Calculated properties

lead(II) oxide in Pnma (at 2 GPa) was studied in LDA (VWN), where its computed E_gap equals 1.6 eV. Experimentally, PbO (phase not stated) at ambient pressure has a band gap of 2.76 eV.
Within HSE06 hybrid DFT, GaScIn2N4 in Cm (-1% biaxial strain in the (100) plane) is found to have a unit cell dimension a of 10.57 angstrom, a length of lattice vector b of 3.163 angstrom, a c of 5.471 angstrom, a theoretical density of 7.375 g/cc, a mean nearest-neighbour distance of 2.188 angstrom and a shortest N–neighbor distance in the first coordination shell of 2.144 angstrom.
Within DFT (PBEsol), B19 TiPt in Pmma (+2.25% shear strain between [100] and [010]) is found to have a computed E_gap of 0.0 eV.
1T-hafnium diselenide (+2% uniaxial strain along [0001]) was studied in PET-OMat-S+D3(BJ) (machine-learned potential), where its strain energy per atom equals 1.278 meV/atom and its uniaxial normal stress (compression negative) equals 0.813 GPa.
Within SevenNet-l3i5 (machine-learned potential), Ba2Sn3O8 in C2/m (+0.75% biaxial strain in the (001) plane) is found to have a strain energy per atom of 0.673 meV/atom and a half-trace of the in-plane stress tensor (compression negative) of 0.846 GPa.
Within BEEF-vdW, V4CrFe in P4/mmm (+2% biaxial strain in the (001) plane) is found to have an average volume per atom of 13 A^3/atom.
Ba2BiNbO6 in C2/m was studied in DFT (PBEsol), where its average volume per atom equals 15 A^3/atom.
Within r²SCAN+D3(BJ), AlGa3Se4F4 in P3m1 is found to have a static dielectric constant of 8.
Within r2SCAN meta-GGA, Ca4SSe3 in Cmmm is found to have a unit cell dimension a of 8.311 angstrom, a length of lattice vector b of 11.75 angstrom, a c of 4.154 angstrom, a theoretical density of 3.514 g/cc, a mean nearest-neighbour distance of 2.920 angstrom and a shortest Ca–neighbor distance in the first coordination shell of 2.902 angstrom.
Within PET-MAD-S 1.6 (machine-learned potential), Na3Ba2CaP2As in Amm2 is found to have an average volume per atom of 27 A^3/atom.
Within DFT (PBEsol), CrHfAs2 in P-3m1 (+1% biaxial strain in the (0001) plane) is found to have a density of states within about 0.4 eV of the Fermi energy of 0.486 states/eV per atom, a maximum zone-centre vibrational frequency of the computational cell of 261.6 cm⁻¹, a largest local spin magnetic moment μ_spin of 2.566 Bohr magnetons, a strain energy per atom of 1.836 meV/atom and a half-trace of the in-plane stress tensor (compression negative) of 1.592 GPa.
Within r2SCAN meta-GGA, RbMgP3O6 in R3 is found to have an average volume per atom of 16 A^3/atom.
Within M06, In5PAs2Sb2 in Imm2 is found to have a computed minimum direct band gap of 0.370 eV.
Within DFT (PBEsol), NaRhS2 in P-3m1 (+2% uniaxial strain along [11-20], other dimensions held) is found to have a computed minimum direct band gap of 0.989 eV.
Within HSE06+BSE, MgZrF6 in C2/m is found to have a lowest direct exciton binding energy of 3.655 eV, a lowest dipole-allowed exciton energy of 6.568 eV and a n_BSE(589 nm) of 1.485.
Within DD-r²SCANH, GaAl2N3 in Imm2 (+1% biaxial strain in the (001) plane) is found to have a computed minimum direct band gap of 5.241 eV. In experiments on GaAl2N3 (alloy, P63mc), the band gap is 4.87 eV (film, optical transmittance and reflectance).
SrPbHf2O6 in Imm2 (+2% uniaxial strain along [001], other dimensions held) was studied in r²SCANh, where its computed minimum direct band gap equals 4.889 eV.
Within TM, cupric oxide in P42/mmc is found to have a density of states within about 0.2 eV of the Fermi energy of 0.561 states/eV per atom and a mean carrier speed at the Fermi energy of 2.960 10⁵ m/s.
Within DFT-LDA, CaSn2S3 in I4/mmm (+1.5% uniaxial strain along [100]) is found to have an average volume per atom of 23 A^3/atom.
Within PET-OMAD-S+D3(BJ) (machine-learned potential), LiBa4CuC2O10 in I-42m (-0.75% uniaxial strain along [100]) (remark: without LO-TO splitting) is found to have a highest phonon wavenumber at q = 0 (without LO–TO splitting) of 1435 cm⁻¹.
Hf3ZrN4 in P4/mmm was studied in MACE-MPA-0 (machine-learned potential), where its Hill-averaged shear modulus GH equals 126.7 GPa, its polycrystalline Young's modulus (Hill) equals 329.2 GPa, its C11 equals 432.9 GPa, its C12 equals 225.0 GPa, its C13 equals 160.3 GPa and its C33 equals 505.8 GPa.
Within HSE12, CaMg5As4 in P-3m1 (-3% biaxial strain in the (10-10) plane) is found to have a lowest optical-branch frequency at the BZ center (negative for an imaginary mode) of 68.64 cm⁻¹.
Within DFT (PBEsol), TaZn in P4/mmm (remark: doubtful) is found to have an intraband plasma energy for polarisation parallel to the c axis of 3.761 eV.
TiNiGe in Pnma (-2% uniaxial strain along [010]) was studied in r2SCAN meta-GGA, where its lowest optical-branch frequency at the BZ center (negative for an imaginary mode) equals 114.4 cm⁻¹.
Within r2SCAN meta-GGA, BaRhAl6 in P4/mmm is found to have a density of states within about 0.2 eV of the Fermi energy of 0.364 states/eV per atom.
Within r2SCAN meta-GGA, TiSn3S8 in R-3m is found to have an electron effective mass m* of 0.60 m₀.
Within r2SCAN meta-GGA, In6P5As in C222 is found to have a lowest optical-branch frequency at the BZ center (negative for an imaginary mode) of 60.68 cm⁻¹, a lattice thermal conductivity at room temperature, averaged over x, y and z of 41.04 W/m·K and a direction-averaged lattice contribution to the thermal conductivity at room temperature with every element isotopically pure of 41.25 W/m·K.
Within DFT (PBEsol), ZnC4H4SeS3 in P1 (remark: doubtful) is found to have a c of 7.537 angstrom.
fluorite-type platinum dialuminide was studied in PET-MAD-S 1.6 (machine-learned potential), where its average volume per atom equals 17 A^3/atom. Experimentally, it has a volume of 17.20 Å³/atom (diffraction).
SbSeCl in P21/m (on the lattice of AsSeCl) was studied in rVV10, where its lowest optical-branch frequency at the BZ center (negative for an imaginary mode) equals 51.02 cm⁻¹.
Within r2SCAN meta-GGA, AuAsTe4 in C2/m (at 6 GPa) is found to have a density of states within about 0.2 eV of the Fermi energy of 0.428 states/eV per atom.
Within rVV10, In2SnCl2Br2 in C2/m is found to have a Hill-averaged shear modulus GH of 4.64 GPa, a polycrystalline Young's modulus (Hill) of 13.05 GPa, a Poisson's ratio (Voigt–Reuss–Hill average) of 0.407, a longitudinal wave speed cL in a polycrystal of 2.647 km s⁻¹ and an isotropic aggregate VS of 1.049 km s⁻¹.